Calculated properties

When Na<sub>2</sub>Ca<sub>2</sub>SbBi in #99 is calculated with HSE, the theoretical energy band gap is 1.34 eV. When Rb<sub>5</sub>KO<sub>2</sub>Te in #123 is calculated with mBEEF, the formation energy from the elements is -1.10 eV per atom. When NiCoS<sub>2</sub> in #115 (uniaxial strain ∥ [100]: +1.5%, transverse dimensions constant) is calculated with r2SCAN+rVV10, the theoretical energy band gap is 0.00 eV. We ran TPSS on MgHg2ZnTe4 in P-4m2 and found that its theoretical energy band gap is 0.51 eV. We ran MACE-MPA-0 (machine-learned potential) on Li<sub>2</sub>TlPO<sub>4</sub> in #121 and found that its single-crystal elastic constant C44 is 4.23 GPa and its VRH Poisson's ratio is 0.400. We ran optPBE-vdW on MgLaGa<sub>2</sub> in #123 and found that its wavenumber of the lowest-lying optical phonon at the Brillouin zone centre (negative if imaginary) is 48.41 cm-1. We ran r2SCAN+D3(BJ) on Sn<sub>2</sub>SiS<sub>3</sub>Se<sub>3</sub> in #156 and found that its volume per atom is 23.1 Å³ per atom. We ran rev-vdW-DF2 on ordered GeSe<sub>0.5</sub>Te<sub>0.5</sub> in #160 and found that its compression modulus is 32 GPa. When GeSe0.5Te0.5 (alloy, R3m) is measured, the bulk modulus is 43 GPa (synchrotron powder XRD in a diamond anvil cell). We ran r²SCAN on WTa<sub>5</sub>C<sub>6</sub> in #21 and found that its formation energy from the elements is -0.13 eV per atom. When Sc<sub>2</sub>GeSe<sub>4</sub> in #166 is calculated with SCAN, the theoretical energy band gap is 0.00 eV. We ran r²SCAN on SrMgPO4F in C2/c (on the lattice of CaMgPO4F) (remark: without LO-TO splitting) and found that its top zone-centre optical mode is 1094 cm-1. We ran rev-vdW-DF2 on TaZnSi<sub>2</sub> in #123 and found that its volume per atom is 14.9 Å³ per atom. When IrPt<sub>3</sub>Rh<sub>4</sub> in #166 is calculated with HSE (remark: without LO-TO splitting), the top zone-centre optical mode is 239 cm-1. We ran DFT-LDA on ScTiPt<sub>2</sub> in #51 and found that its DOS within ~0.2 eV of E<sub>F</sub> is 0.813 states/eV per atom. We ran PET-OMat-S+D3(BJ) (machine-learned potential) on ordered AlSI<sub>0.5</sub>Br<sub>0.5</sub> in #8 (strained +3.6% in shear between [010] and [100]) and found that its strain energy per atom is 1.027 meV per atom and its shear component of the stress tensor is 0.331 GPa. We ran HSE06+D3 on NaBO2 in C2/c (on the lattice of AgBO2) and found that its theoretical energy band gap is 5.55 eV. We ran MACE-MPA-0 (machine-learned potential) on ordered Mg<sub>0.5</sub>Hg<sub>0.5</sub>Te in #12 and found that its volume per atom is 31.5 Å³ per atom. We ran SevenNet-l3i5 (machine-learned potential) on CuCd<sub>2</sub>GaSe<sub>4</sub> in #82 (remark: without LO-TO splitting) and found that its top zone-centre optical mode is 220 cm-1. When CdB<sub>2</sub>GeO<sub>6</sub> in #148 is calculated with GGA-PBEsol, the wavenumber of the lowest-lying optical phonon at the Brillouin zone centre (negative if imaginary) is 140.9 cm-1, the mean clamped-ion dielectric constant is 3.697, the directionally averaged long-wavelength refractive index is 1.923 and the birefringence n<sub>∥</sub> − n<sub>⊥</sub> relative to the optic axis is -0.139. We ran vdW-DF3-opt1 on WTiC2 in R-3m and found that its volume per atom is 10.1 Å³ per atom. When Mg4ZnO5 in I4/m is calculated with WC (remark: doubtful: it includes the strain energy of another functional's geometry), the formation energy from the elements is -2.59 eV per atom. We ran HSE on Ba4BiAsO8 in Cmmm (-1.5% uniaxial strain along [100]) and found that its theoretical smallest valence-to-conduction band gap at the same k-point is 3.287 eV, its strain energy per atom is 1.549 meV per atom and its axial stress under uniaxial loading (tensile positive) is -2.014 GPa. We ran HSE12s on MoVS<sub>2</sub>Se<sub>2</sub> in #156 and found that its largest atomic spin magnetic moment is 1.199 Bohr magnetons. We ran GGA-PBEsol on Pb<sub>6</sub>S<sub>5</sub>Se in #12 and found that its VRH shear modulus G is 32.18 GPa, its VRH-averaged elastic modulus E is 81.63 GPa, its VRH Poisson's ratio is 0.268, its polycrystalline longitudinal sound velocity is 3.599 km s⁻¹ and its isotropic aggregate V<sub>S</sub> is 2.026 km s⁻¹. When PdCoO<sub>2</sub> delafossite is calculated with r²SCAN, the electrical resistivity at 300 K is 4.8 μΩ cm. In the lab, PdCoO2 (R-3m) shows a resistivity of 2.6 μΩ cm (delafossite, in the basal plane, 300 K, transport). We ran WC on InCu<sub>2</sub>Bi in #59 and found that its DOS within ~0.2 eV of E<sub>F</sub> is 0.373 states/eV per atom. When GeSiO4 in Cmmm (+4.5% shear strain between [001] and [100]) is calculated with GGA-PBEsol, the theoretical energy band gap is 3.03 eV. We ran PET-OMAD-S (machine-learned potential) on BaWAs<sub>3</sub> in #12 and found that its compression modulus is 43 GPa. When Rb<sub>2</sub>Li<sub>2</sub>SrP<sub>2</sub> in #166 is calculated with r²SCAN, the formation energy from the elements is -0.71 eV per atom. When Ti4SnGeAs2Te4 in I-42m (at 3 GPa) is calculated with rVV10, the theoretical energy band gap is 0.00 eV. When SrCa<sub>2</sub>TeO<sub>6</sub> in #148 is calculated with GGA-PBEsol, the Debye temperature Θ<sub>D</sub> from the average sound velocity is 474.8 K. When TiS<sub>2</sub> in #12 is calculated with evGW0@r2SCAN, the theoretical smallest valence-to-conduction band gap at the same k-point is 1.135 eV.